Calculated properties

Task: estimate the DFT (PBEsol) result for monoclinic Mg2AgAu3Cd10 (Cm).
Answer: density of electronic states g(E) within roughly 0.4 eV on either side of the Fermi level 0.277 states/eV per atom

Task: estimate the r2SCAN meta-GGA result for trigonal InGaP2 (P3m1) (remark: without LO-TO splitting).
Answer: highest Γ-point phonon frequency 359 cm⁻¹
Experiment gives InGaP2 (alloy, F-43m) a highest zone-centre phonon of 372 cm⁻¹ (infrared transmission).

Q: What does AM05 give for tetragonal Mn2NiZnC (P4/mmm) (collinear up-up-down state)?
A: The maximum site-projected spin moment is 1.706 μB and the energy difference ΔE with respect to the FM-initialised solution is 23.40 meV per Mn atom.

Q: What does DFT-LDA give for cubic YTiH6 (Fm-3m)?
A: The E_form is -0.1 eV/atom.

Task: estimate the DFT (PBEsol) result for rhombohedral V2Mn3CoGa2 (R3m).
Answer: density of electronic states g(E) within roughly 0.2 eV on either side of the Fermi level 0.501 states/eV per atom, spin polarization around the Fermi energy -73.94 % and maximum site-projected spin moment 1.209 μB

Task: estimate the DFT (PBEsol) result for monoclinic Pb2P3O10 (Cm).
Answer: V/N 13 Å3/atom

Task: estimate the r2SCAN meta-GGA result for LuNbN2 (P63/mmc).
Answer: elastic stiffness c13 128.9 GPa, elastic stiffness c33 546.5 GPa, elastic stiffness c44 187.9 GPa, Hill-averaged Poisson ratio 0.212, vL (polycrystal) 6.954 km/s and transverse sound velocity vt of the polycrystalline aggregate 4.202 km/s

Q: What does DFT (PBEsol) give for hexagonal Zn4ScGaO7 (P63/mmc)?
A: The E_form is -2.0 eV/atom.

Task: estimate the MACE-MPA-0 (machine-learned potential) result for tetragonal Ag4InSn2Sb (I4/mmm).
Answer: V/N 25 Å3/atom

Task: estimate the HISS result for monoclinic Sr2Pt6Si (C2/m).
Answer: density of electronic states g(E) within roughly 0.2 eV on either side of the Fermi level 0.233 states/eV per atom

Task: estimate the SevenNet-l3i5 (machine-learned potential) result for hexagonal UNi6Ge6 (P6/mmm).
Answer: E_form -0.3 eV/atom

Task: estimate the DFT (PBEsol) result for rhombohedral CaBi3Fe3TiO12 (R3) (at the lattice parameters of SrBi3Fe3TiO12).
Answer: net magnetization 0.6 μB per atom